Computed values

ScNi2Si2 (I4/mmm) / GGA-PBEsol / bulk modulus: 156 GPa
α-SnS (Pnma), at 1.5 GPa / HSE06 hybrid DFT / calculated smallest direct gap: 1.430 eV [expt.: SnS (orthorhombic layered, Pnma) at ambient pressure: smallest direct gap 1.33 eV (single crystal, 300 K, spectroscopic ellipsometry)]
IrGa2 (Fm-3m) / N12-SX / calculated band gap: 0.00 eV
alpha-TiBr3 / HISS / largest spin moment on one atom: 0.926 μB
IrSi2 (Pnnm) / r2SCAN meta-GGA / density of states within about 0.2 eV of the Fermi level: 0.313 states/eV per atom
CaAlSnH (P3m1) / RPA@r2SCAN / energy of formation: -0.41 eV per atom
MgZrAuAg (F-43m) / r2SCAN meta-GGA / density of states within about 0.2 eV of the Fermi level: 0.435 states/eV per atom / mean Fermi velocity: 5.174 10⁵ m/s / Drude plasma energy (mean over directions): 4.114 eV / resistivity times mean free path, ρλ (mean over directions): 16.61 10⁻¹⁶ Ω m²
Cu3AgCl4 (I-42m), (001)-plane biaxial strain: +0.8% / HSE06 hybrid DFT / strain normal to the (001) plane: -1.338 %
TiCuAg (I4mm) / LAK (remark: doubtful: it includes the strain energy of another functional's geometry) / energy of formation: 0.14 eV per atom
wurtzite BeTe (P63mc), at 1 GPa / GFN1-xTB (tight binding) (remark: without LO-TO splitting) / top optical phonon: 662 cm⁻¹ [expt.: BeTe (F-43m): highest zone-centre phonon 461 cm⁻¹ (film, Raman scattering)]
Rb2In2PbSn (P4mm) / BLYP / volume: 41.5 Å³ per atom
ScZrSnC (P-6m2) / optB88-vdW / density of states within about 0.2 eV of the Fermi level: 0.341 states/eV per atom